Computed values

With r2SCAN, we obtain for HoSc3Se (Pbcm) a volume of 24.8 Å3/atom.
With OFR2, we obtain for RuPt (R-3m) a volume of 14.2 Å3/atom.
With r2SCAN+rVV10, we obtain for monoclinic Hf4Nb8TlSi12Sb8Te4 (Cm, No. 8) a volume of 20.5 Å3/atom.
With r2SCANh, we obtain for monoclinic Sr5Cu12GeSi6Se24 (C2, No. 5) a volume of 23.4 Å3/atom.
With r2SCAN, we obtain for TlMo(PO4)3 (R-3) a volume of 14.4 Å3/atom.
Calculations on Mg2SeS (Pnma) with SCAN yield a volume of 24.9 Å3/atom.
With r2SCAN, we obtain for hexagonal RbHf2Zr2N5 (P63/mmc, No. 194) a volume of 13.5 Å3/atom.
Calculations on tetragonal Sc2BiSb (P4/mmm, No. 123) with r2SCAN yield a volume of 26.3 Å3/atom.
Calculations on In2SeS2 (Cm) with r2SCAN yield a volume of 25.4 Å3/atom.
With r2SCAN, we obtain for monoclinic CoPt (C2/m, No. 12) a volume of 13.4 Å3/atom. When CoPt (P4/mmm) is measured, the volume is 13.34 Å³/atom (diffraction).
With r2SCAN, we obtain for trigonal Mg4Hf2C (P-3m1, No. 164) a volume of 20.1 Å3/atom.
Calculations on LaNbNi2Si2 (P-6m2) with r2SCAN yield a volume of 16.9 Å3/atom.
With r2SCAN, we obtain for NaZr6C2 (P-3m1) a volume of 20.5 Å3/atom.
With r2SCAN+rVV10, we obtain for trigonal PbZn2Re2TeO14 (P-31c, No. 163) a volume of 13.9 Å3/atom.
Calculations on rhombohedral Sc2In2S (R-3m, No. 166) with r2SCAN yield a volume of 22.6 Å3/atom.
Calculations on rhombohedral Ag15Hg2Al15O32 (R-3m, No. 166) with r2SCAN yield a volume of 11.3 Å3/atom.
With r2SCAN+rVV10, we obtain for orthorhombic TbScBr3 (Pbam, No. 55) a volume of 31.9 Å3/atom.
Calculations on rhombohedral SrMg6Al6Ti2O20 (R-3, No. 148) with r2SCAN+U yield a volume of 9.8 Å3/atom.
Calculations on Cu3Ga4Al7O18 (C2/m) with r2SCAN yield a volume of 10.0 Å3/atom.
Calculations on pyrite-type MgSe2 (Pa-3) with r2SCAN yield a volume of 22.6 Å3/atom.
With r2SCAN, we obtain for cubic KBaBiHfO6 (F-43m, No. 216) a volume of 14.5 Å3/atom.
With r2SCAN+rVV10, we obtain for orthorhombic SrFe2OS2 (Pmmn, No. 59) a volume of 18.4 Å3/atom.
With r2SCAN, we obtain for hexagonal Ge2Ta9S6 (P-62m, No. 189) a volume of 18.1 Å3/atom.
With r2SCAN, we obtain for NbAlB4 (P6/mmm) a volume of 8.9 Å3/atom.
With r2SCAN, we obtain for orthorhombic Cs2SnF4 (Aea2, No. 41) (without spin polarization) a volume of 25.4 Å3/atom.
With r2SCAN, we obtain for Fe3Ir (Fm-3m) a volume of 12.7 Å3/atom.
With HSEsol, we obtain for orthorhombic Cs17Pr18AuS36 (Amm2, No. 38) a volume of 31.0 Å3/atom.
With r2SCAN, we obtain for monoclinic Ga2Nb3O8 (Cm, No. 8) a volume of 14.9 Å3/atom.
Calculations on orthorhombic BaZn3O4 (Ama2, No. 40) with r2SCAN+rVV10 yield a volume of 14.3 Å3/atom.
With r2SCAN+rVV10, we obtain for trigonal KYMgGe2Se6 (P312, No. 149) a volume of 30.4 Å3/atom.
Calculations on BaNdFeO4 (Pnma) with r2SCAN+U yield a volume of 14.5 Å3/atom.
With r2SCAN, we obtain for monoclinic BaBiInWO6 (P21/m, No. 11) a volume of 15.7 Å3/atom.